Calculated properties

## Cd2PbSe3 (I-4m2, #119)
PBEsol results
volume: 31.5 Å³/atom

## Ta2O5 (Cmmm, #65), +1.6% biaxial strain in the (001) plane
LDA results
remark: doubtful
mean electron mass: 0.39 m_e

## Cs3ScCl6 (Fm-3m, #225)
PET-OMat-S (machine-learned potential) results
volume: 38.6 Å³/atom
expt.: volume 34.44 Å³/atom (293 K, diffraction)

## Ni3Pt (P-6m2), on the lattice of Ni3Fe
PBE results
net moment: 0.52 μB/atom
expt.: unstrained Ni0.75Pt0.25 (alloy): saturation moment per atom 0.44 μB